DFT results

## BaCdBiF [P4/nmm]
AK13 results
hole effective mass (harmonic mean over directions): 0.472 mₑ

## NiAs-type TiAs [P63/mmc], +4.5% shear strain between [11-20] and [1-100]
PBEsol+DMFT results
largest long-lived d-shell local moment in the paramagnetic state: 0.194 μ_B
highest instantaneous on-site magnetic moment of the d electrons: 1.607 μ_B
m*/m_band: 1.234

## Cd3STe2 [Cm]
HISS results
theoretical Eg: 1.33 eV

## calcium tungsten oxide Ca₃WO₆ [#12], ε = +3% along [100], all other strain components zero
N12-SX results
theoretical Eg: 4.72 eV
measured: unstrained Ca3WO6 (P21/c): band gap = 3.6 eV (powder, diffuse reflectance)

## rhombohedral BiFeO₃, biaxially strained by +1% in the (101̄0) plane
r2SCAN meta-GGA results
frequency of the lowest Γ-point optical mode (negative values denote imaginary frequencies): 75.78 cm-1

## vanadium oxide VO₂ [#186]
HSE06+D3(BJ) results
maximum local spin moment: 0.863 μ_B

## hafnium zinc nitride Hf₂ZnN [#194], at a pressure of 4.5 GPa
rev-vdW-DF2 results
N(E) within ~0.2 eV of EF: 0.390 states/eV per atom

## Ag2CdSiS4 [Pmn21], +1.6% biaxial strain in the (010) plane, other dimensions held
B1WC results
theoretical minimum direct energy gap: 2.048 eV
measured: unstrained Ag2CdSiS4 (Pmn21): band gap = 2.56 eV (powder, diffuse reflectance)

## Mo6IrCu [Pm-3]
r2SCAN meta-GGA results
remark: doubtful: it includes the strain energy of another functional's geometry
formation energy: 0.03 eV atom⁻¹

## In₂AlP₂As [#156], biaxially strained by -1.5% in the (0001) plane
r2SCAN meta-GGA results
out-of-plane strain normal to (0001): 0.838 %

## ordered AgGaS₀.₅Te₁.₅ [#5]
AM05 results
remark: doubtful: it includes the strain energy of another functional's geometry
formation energy: -0.27 eV atom⁻¹

## WSn₃S₆Te₂ [#156], at the lattice parameters of WMo₃S₆Te₂
r2SCAN+rVV10 results
theoretical Eg: 0.00 eV

## MgY2GeO6 [R-3]
DFT (PBEsol) results
electron effective mass m*: 0.52 mₑ

## Zn2Hg2SSeTe2 [Cmm2]
r2SCAN meta-GGA results
formation energy: -0.43 eV atom⁻¹

## intermetallic PtAg₅ [#189]
EAM (force field) results
mean atomic volume: 16.3 A^3/atom

## titanium nitride Ti₄N [#65]
r2SCAN meta-GGA results
formation energy: -0.86 eV atom⁻¹